Computed values

Formula	Symmetry	Functional	Remark	Result	observed
Gd4Te7	P-4m2	DFT-HSE06	without scattering by electrons or spins, k-mesh untested; metallic, and in good metals electrons carry most of the heat; the lattice part leaves out scattering by electrons, so may be too high	HSE06 lattice thermal conductivity in the a direction at room temperature from the phonon BTE 1.44 W m⁻¹ K⁻¹; HSE06-BTE κl ∥ b at room temperature 1.44 W m⁻¹ K⁻¹; lattice part of the thermal conductivity parallel to c at room temperature (Boltzmann transport theory, HSE06 hybrid DFT) 0.81 W m⁻¹ K⁻¹; directionally averaged lattice thermal conductivity κL of the isotopically pure crystal at room temperature from the HSE06 phonon BTE 1.24 W m⁻¹ K⁻¹; κph at room temperature along the most thermally conductive direction, from the BTE at the HSE06 level 1.44 W m⁻¹ K⁻¹	-
HfNbO4	I41md	DFT-HSE06	without scattering by spins	HSE06 lattice thermal conductivity in the a direction at room temperature from the phonon BTE 10.40 W m⁻¹ K⁻¹; HSE06-BTE κl ∥ b at room temperature 10.40 W m⁻¹ K⁻¹; lattice part of the thermal conductivity parallel to c at room temperature (Boltzmann transport theory, HSE06 hybrid DFT) 11.96 W m⁻¹ K⁻¹; directionally averaged lattice thermal conductivity κL of the isotopically pure crystal at room temperature from the HSE06 phonon BTE 10.95 W m⁻¹ K⁻¹; κph at room temperature along the most thermally conductive direction, from the BTE at the HSE06 level 11.96 W m⁻¹ K⁻¹	-
Li2SiS3	Cmc21	DFT-HSE06	-	HSE06 lattice thermal conductivity in the a direction at room temperature from the phonon BTE 5.02 W m⁻¹ K⁻¹; HSE06-BTE κl ∥ b at room temperature 6.30 W m⁻¹ K⁻¹; lattice part of the thermal conductivity parallel to c at room temperature (Boltzmann transport theory, HSE06 hybrid DFT) 7.43 W m⁻¹ K⁻¹; phonon mean free path at 50% cumulative lattice thermal conductivity at room temperature (BTE, HSE06) 68.5 nm; directionally averaged lattice thermal conductivity κL of the isotopically pure crystal at room temperature from the HSE06 phonon BTE 6.31 W m⁻¹ K⁻¹; fraction of the scattering of heat-carrying phonons arising from four-phonon (4ph) processes in an HSE06 Boltzmann transport calculation at room temperature 14.2 %	-
ZnIn2SnO6	R3	DFT-HSE06	-	HSE06 lattice thermal conductivity in the a direction at room temperature from the phonon BTE 6.42 W m⁻¹ K⁻¹; HSE06-BTE κl ∥ b at room temperature 6.42 W m⁻¹ K⁻¹; lattice part of the thermal conductivity parallel to c at room temperature (Boltzmann transport theory, HSE06 hybrid DFT) 5.88 W m⁻¹ K⁻¹; phonon mean free path at 50% cumulative lattice thermal conductivity at room temperature (BTE, HSE06) 52.7 nm; directionally averaged lattice thermal conductivity κL of the isotopically pure crystal at room temperature from the HSE06 phonon BTE 6.28 W m⁻¹ K⁻¹; fraction of the scattering of heat-carrying phonons arising from four-phonon (4ph) processes in an HSE06 Boltzmann transport calculation at room temperature 10.6 %	-
monoclinic zinc diarsenide	-	DFT-HSE06	-	HSE06 lattice thermal conductivity in the a direction at room temperature from the phonon BTE 9.39 W m⁻¹ K⁻¹; HSE06-BTE κl ∥ b at room temperature 9.38 W m⁻¹ K⁻¹; lattice part of the thermal conductivity parallel to c at room temperature (Boltzmann transport theory, HSE06 hybrid DFT) 11.94 W m⁻¹ K⁻¹; phonon mean free path at 50% cumulative lattice thermal conductivity at room temperature (BTE, HSE06) 224.3 nm; directionally averaged lattice thermal conductivity κL of the isotopically pure crystal at room temperature from the HSE06 phonon BTE 10.30 W m⁻¹ K⁻¹; fraction of the scattering of heat-carrying phonons arising from four-phonon (4ph) processes in an HSE06 Boltzmann transport calculation at room temperature 7.0 %	-
Mg2ZnS3	Cc	DFT-HSE06	-	HSE06 lattice thermal conductivity in the a direction at room temperature from the phonon BTE 13.43 W m⁻¹ K⁻¹; HSE06-BTE κl ∥ b at room temperature 11.61 W m⁻¹ K⁻¹; lattice part of the thermal conductivity parallel to c at room temperature (Boltzmann transport theory, HSE06 hybrid DFT) 13.70 W m⁻¹ K⁻¹; phonon mean free path at 50% cumulative lattice thermal conductivity at room temperature (BTE, HSE06) 111.3 nm; directionally averaged lattice thermal conductivity κL of the isotopically pure crystal at room temperature from the HSE06 phonon BTE 13.29 W m⁻¹ K⁻¹; fraction of the scattering of heat-carrying phonons arising from four-phonon (4ph) processes in an HSE06 Boltzmann transport calculation at room temperature 7.9 %	-
PdSeO4 (palladium(II) selenate)	C2/c	DFT-HSE06	-	HSE06 lattice thermal conductivity in the a direction at room temperature from the phonon BTE 8.05 W m⁻¹ K⁻¹; HSE06-BTE κl ∥ b at room temperature 3.47 W m⁻¹ K⁻¹; lattice part of the thermal conductivity parallel to c at room temperature (Boltzmann transport theory, HSE06 hybrid DFT) 7.55 W m⁻¹ K⁻¹; phonon mean free path at 50% cumulative lattice thermal conductivity at room temperature (BTE, HSE06) 41.8 nm; directionally averaged lattice thermal conductivity κL of the isotopically pure crystal at room temperature from the HSE06 phonon BTE 6.31 W m⁻¹ K⁻¹; fraction of the scattering of heat-carrying phonons arising from four-phonon (4ph) processes in an HSE06 Boltzmann transport calculation at room temperature 35.4 %	-
GdInO3	P63cm	DFT-HSE06	without scattering by spins	HSE06 lattice thermal conductivity in the a direction at room temperature from the phonon BTE 10.79 W m⁻¹ K⁻¹; HSE06-BTE κl ∥ b at room temperature 10.79 W m⁻¹ K⁻¹; lattice part of the thermal conductivity parallel to c at room temperature (Boltzmann transport theory, HSE06 hybrid DFT) 12.08 W m⁻¹ K⁻¹; directionally averaged lattice thermal conductivity κL of the isotopically pure crystal at room temperature from the HSE06 phonon BTE 11.27 W m⁻¹ K⁻¹; κph at room temperature along the most thermally conductive direction, from the BTE at the HSE06 level 12.08 W m⁻¹ K⁻¹	-
NaGd2Te3	Immm	DFT-HSE06	without scattering by electrons or spins, k-mesh untested; metallic, and in good metals electrons carry most of the heat; the lattice part leaves out scattering by electrons, so may be too high	HSE06 lattice thermal conductivity in the a direction at room temperature from the phonon BTE 3.90 W m⁻¹ K⁻¹; HSE06-BTE κl ∥ b at room temperature 6.07 W m⁻¹ K⁻¹; lattice part of the thermal conductivity parallel to c at room temperature (Boltzmann transport theory, HSE06 hybrid DFT) 3.42 W m⁻¹ K⁻¹; directionally averaged lattice thermal conductivity κL of the isotopically pure crystal at room temperature from the HSE06 phonon BTE 4.51 W m⁻¹ K⁻¹; κph at room temperature along the most thermally conductive direction, from the BTE at the HSE06 level 6.07 W m⁻¹ K⁻¹	-
Cd2Ta2O7	Fd-3m	DFT-HSE06	-	HSE06 lattice thermal conductivity in the a direction at room temperature from the phonon BTE 1.96 W m⁻¹ K⁻¹; HSE06-BTE κl ∥ b at room temperature 1.96 W m⁻¹ K⁻¹; lattice part of the thermal conductivity parallel to c at room temperature (Boltzmann transport theory, HSE06 hybrid DFT) 1.96 W m⁻¹ K⁻¹; phonon mean free path at 50% cumulative lattice thermal conductivity at room temperature (BTE, HSE06) 1.7 nm; directionally averaged lattice thermal conductivity κL of the isotopically pure crystal at room temperature from the HSE06 phonon BTE 1.96 W m⁻¹ K⁻¹; fraction of the scattering of heat-carrying phonons arising from four-phonon (4ph) processes in an HSE06 Boltzmann transport calculation at room temperature 27.1 %	-
Y2MnFeO6	P21/c	DFT-HSE06	without scattering by spins, k-mesh untested	HSE06 lattice thermal conductivity in the a direction at room temperature from the phonon BTE 3.74 W m⁻¹ K⁻¹; HSE06-BTE κl ∥ b at room temperature 3.20 W m⁻¹ K⁻¹; lattice part of the thermal conductivity parallel to c at room temperature (Boltzmann transport theory, HSE06 hybrid DFT) 4.42 W m⁻¹ K⁻¹; directionally averaged lattice thermal conductivity κL of the isotopically pure crystal at room temperature from the HSE06 phonon BTE 3.75 W m⁻¹ K⁻¹; κph at room temperature along the most thermally conductive direction, from the BTE at the HSE06 level 4.45 W m⁻¹ K⁻¹	-
In2WO6	P42/mnm	DFT-HSE06	-	HSE06 lattice thermal conductivity in the a direction at room temperature from the phonon BTE 10.38 W m⁻¹ K⁻¹; HSE06-BTE κl ∥ b at room temperature 10.38 W m⁻¹ K⁻¹; lattice part of the thermal conductivity parallel to c at room temperature (Boltzmann transport theory, HSE06 hybrid DFT) 10.26 W m⁻¹ K⁻¹; phonon mean free path at 50% cumulative lattice thermal conductivity at room temperature (BTE, HSE06) 37.8 nm; directionally averaged lattice thermal conductivity κL of the isotopically pure crystal at room temperature from the HSE06 phonon BTE 10.38 W m⁻¹ K⁻¹; fraction of the scattering of heat-carrying phonons arising from four-phonon (4ph) processes in an HSE06 Boltzmann transport calculation at room temperature 5.9 %	-
ordered CuIn0.5Al0.5S2	I-4	DFT-HSE06	-	HSE06 lattice thermal conductivity in the a direction at room temperature from the phonon BTE 5.98 W m⁻¹ K⁻¹; HSE06-BTE κl ∥ b at room temperature 5.98 W m⁻¹ K⁻¹; lattice part of the thermal conductivity parallel to c at room temperature (Boltzmann transport theory, HSE06 hybrid DFT) 6.03 W m⁻¹ K⁻¹; phonon mean free path at 50% cumulative lattice thermal conductivity at room temperature (BTE, HSE06) 175.3 nm; directionally averaged lattice thermal conductivity κL of the isotopically pure crystal at room temperature from the HSE06 phonon BTE 6.02 W m⁻¹ K⁻¹; fraction of the scattering of heat-carrying phonons arising from four-phonon (4ph) processes in an HSE06 Boltzmann transport calculation at room temperature 15.0 %	-
wurtzite magnesium monoxide	P63mc	DFT-HSE06	-	HSE06 lattice thermal conductivity in the a direction at room temperature from the phonon BTE 101.22 W m⁻¹ K⁻¹; HSE06-BTE κl ∥ b at room temperature 101.22 W m⁻¹ K⁻¹; lattice part of the thermal conductivity parallel to c at room temperature (Boltzmann transport theory, HSE06 hybrid DFT) 123.38 W m⁻¹ K⁻¹; phonon mean free path at 50% cumulative lattice thermal conductivity at room temperature (BTE, HSE06) 63.6 nm; directionally averaged lattice thermal conductivity κL of the isotopically pure crystal at room temperature from the HSE06 phonon BTE 120.58 W m⁻¹ K⁻¹; fraction of the scattering of heat-carrying phonons arising from four-phonon (4ph) processes in an HSE06 Boltzmann transport calculation at room temperature 4.2 %	MgO (Fm-3m): thermal conductivity = 53 W/(m K) (300 K, time-domain thermoreflectance), thermal conductivity = 37.7 W/(m K) (298 K)
Mg4TiN4	P-1	DFT-HSE06	-	HSE06 lattice thermal conductivity in the a direction at room temperature from the phonon BTE 12.52 W m⁻¹ K⁻¹; HSE06-BTE κl ∥ b at room temperature 12.85 W m⁻¹ K⁻¹; lattice part of the thermal conductivity parallel to c at room temperature (Boltzmann transport theory, HSE06 hybrid DFT) 12.41 W m⁻¹ K⁻¹; phonon mean free path at 50% cumulative lattice thermal conductivity at room temperature (BTE, HSE06) 48.0 nm; directionally averaged lattice thermal conductivity κL of the isotopically pure crystal at room temperature from the HSE06 phonon BTE 13.16 W m⁻¹ K⁻¹; fraction of the scattering of heat-carrying phonons arising from four-phonon (4ph) processes in an HSE06 Boltzmann transport calculation at room temperature 3.9 %	-
BeCdSn2P4	I-4	DFT-HSE06	-	HSE06 lattice thermal conductivity in the a direction at room temperature from the phonon BTE 20.55 W m⁻¹ K⁻¹; HSE06-BTE κl ∥ b at room temperature 20.55 W m⁻¹ K⁻¹; lattice part of the thermal conductivity parallel to c at room temperature (Boltzmann transport theory, HSE06 hybrid DFT) 19.58 W m⁻¹ K⁻¹; phonon mean free path at 50% cumulative lattice thermal conductivity at room temperature (BTE, HSE06) 433.5 nm; directionally averaged lattice thermal conductivity κL of the isotopically pure crystal at room temperature from the HSE06 phonon BTE 21.79 W m⁻¹ K⁻¹; fraction of the scattering of heat-carrying phonons arising from four-phonon (4ph) processes in an HSE06 Boltzmann transport calculation at room temperature 7.6 %	-
ferroelectric LiNbO3	R3c	DFT-HSE06	-	HSE06 lattice thermal conductivity in the a direction at room temperature from the phonon BTE 3.57 W m⁻¹ K⁻¹; HSE06-BTE κl ∥ b at room temperature 3.57 W m⁻¹ K⁻¹; lattice part of the thermal conductivity parallel to c at room temperature (Boltzmann transport theory, HSE06 hybrid DFT) 4.95 W m⁻¹ K⁻¹; phonon mean free path at 50% cumulative lattice thermal conductivity at room temperature (BTE, HSE06) 10.6 nm; directionally averaged lattice thermal conductivity κL of the isotopically pure crystal at room temperature from the HSE06 phonon BTE 4.04 W m⁻¹ K⁻¹; fraction of the scattering of heat-carrying phonons arising from four-phonon (4ph) processes in an HSE06 Boltzmann transport calculation at room temperature 8.0 %	thermal conductivity = 4.5 W/(m K) (single crystal, in the basal plane, 300 K), thermal conductivity = 4.4 W/(m K) (single crystal, along c, 300 K)
AlVO3	R-3	DFT-HSE06	without scattering by spins	HSE06 lattice thermal conductivity in the a direction at room temperature from the phonon BTE 20.76 W m⁻¹ K⁻¹; HSE06-BTE κl ∥ b at room temperature 20.88 W m⁻¹ K⁻¹; lattice part of the thermal conductivity parallel to c at room temperature (Boltzmann transport theory, HSE06 hybrid DFT) 22.48 W m⁻¹ K⁻¹; directionally averaged lattice thermal conductivity κL of the isotopically pure crystal at room temperature from the HSE06 phonon BTE 21.61 W m⁻¹ K⁻¹; κph at room temperature along the most thermally conductive direction, from the BTE at the HSE06 level 22.93 W m⁻¹ K⁻¹	-
La4Si3	I-43d	DFT-HSE06	without scattering by electrons; metallic, and in good metals electrons carry most of the heat; the lattice part leaves out scattering by electrons, so may be too high	HSE06 lattice thermal conductivity in the a direction at room temperature from the phonon BTE 3.09 W m⁻¹ K⁻¹; HSE06-BTE κl ∥ b at room temperature 3.09 W m⁻¹ K⁻¹; lattice part of the thermal conductivity parallel to c at room temperature (Boltzmann transport theory, HSE06 hybrid DFT) 3.09 W m⁻¹ K⁻¹; directionally averaged lattice thermal conductivity κL of the isotopically pure crystal at room temperature from the HSE06 phonon BTE 3.09 W m⁻¹ K⁻¹; κph at room temperature along the most thermally conductive direction, from the BTE at the HSE06 level 3.09 W m⁻¹ K⁻¹	-
La3Au3Bi4	I-43d	DFT-HSE06	-	HSE06 lattice thermal conductivity in the a direction at room temperature from the phonon BTE 1.57 W m⁻¹ K⁻¹; HSE06-BTE κl ∥ b at room temperature 1.57 W m⁻¹ K⁻¹; lattice part of the thermal conductivity parallel to c at room temperature (Boltzmann transport theory, HSE06 hybrid DFT) 1.57 W m⁻¹ K⁻¹; phonon mean free path at 50% cumulative lattice thermal conductivity at room temperature (BTE, HSE06) 58.0 nm; directionally averaged lattice thermal conductivity κL of the isotopically pure crystal at room temperature from the HSE06 phonon BTE 1.57 W m⁻¹ K⁻¹; fraction of the scattering of heat-carrying phonons arising from four-phonon (4ph) processes in an HSE06 Boltzmann transport calculation at room temperature 4.2 %	-
ordered Mg0.5Zn0.5S	P-4m2	DFT-HSE06	-	HSE06 lattice thermal conductivity in the a direction at room temperature from the phonon BTE 18.77 W m⁻¹ K⁻¹; HSE06-BTE κl ∥ b at room temperature 18.77 W m⁻¹ K⁻¹; lattice part of the thermal conductivity parallel to c at room temperature (Boltzmann transport theory, HSE06 hybrid DFT) 14.97 W m⁻¹ K⁻¹; phonon mean free path at 50% cumulative lattice thermal conductivity at room temperature (BTE, HSE06) 91.5 nm; directionally averaged lattice thermal conductivity κL of the isotopically pure crystal at room temperature from the HSE06 phonon BTE 18.46 W m⁻¹ K⁻¹; fraction of the scattering of heat-carrying phonons arising from four-phonon (4ph) processes in an HSE06 Boltzmann transport calculation at room temperature 9.2 %	-
CdAl4As4Se	R3m	DFT-HSE06	-	HSE06 lattice thermal conductivity in the a direction at room temperature from the phonon BTE 21.46 W m⁻¹ K⁻¹; HSE06-BTE κl ∥ b at room temperature 21.46 W m⁻¹ K⁻¹; lattice part of the thermal conductivity parallel to c at room temperature (Boltzmann transport theory, HSE06 hybrid DFT) 5.89 W m⁻¹ K⁻¹; phonon mean free path at 50% cumulative lattice thermal conductivity at room temperature (BTE, HSE06) 78.9 nm; directionally averaged lattice thermal conductivity κL of the isotopically pure crystal at room temperature from the HSE06 phonon BTE 16.41 W m⁻¹ K⁻¹; fraction of the scattering of heat-carrying phonons arising from four-phonon (4ph) processes in an HSE06 Boltzmann transport calculation at room temperature 15.2 %	-
YGaN2	Pmc21	DFT-HSE06	-	HSE06 lattice thermal conductivity in the a direction at room temperature from the phonon BTE 19.45 W m⁻¹ K⁻¹; HSE06-BTE κl ∥ b at room temperature 12.06 W m⁻¹ K⁻¹; lattice part of the thermal conductivity parallel to c at room temperature (Boltzmann transport theory, HSE06 hybrid DFT) 20.74 W m⁻¹ K⁻¹; phonon mean free path at 50% cumulative lattice thermal conductivity at room temperature (BTE, HSE06) 45.1 nm; directionally averaged lattice thermal conductivity κL of the isotopically pure crystal at room temperature from the HSE06 phonon BTE 17.55 W m⁻¹ K⁻¹; fraction of the scattering of heat-carrying phonons arising from four-phonon (4ph) processes in an HSE06 Boltzmann transport calculation at room temperature 6.0 %	-
BaTi4O9 (BT4)	Pmmn	DFT-HSE06	-	HSE06 lattice thermal conductivity in the a direction at room temperature from the phonon BTE 3.36 W m⁻¹ K⁻¹; HSE06-BTE κl ∥ b at room temperature 1.54 W m⁻¹ K⁻¹; lattice part of the thermal conductivity parallel to c at room temperature (Boltzmann transport theory, HSE06 hybrid DFT) 1.89 W m⁻¹ K⁻¹; phonon mean free path at 50% cumulative lattice thermal conductivity at room temperature (BTE, HSE06) 1.8 nm; directionally averaged lattice thermal conductivity κL of the isotopically pure crystal at room temperature from the HSE06 phonon BTE 2.28 W m⁻¹ K⁻¹; fraction of the scattering of heat-carrying phonons arising from four-phonon (4ph) processes in an HSE06 Boltzmann transport calculation at room temperature 11.7 %	thermal conductivity = 0.02 W/(cm K) (ceramic, 298 K)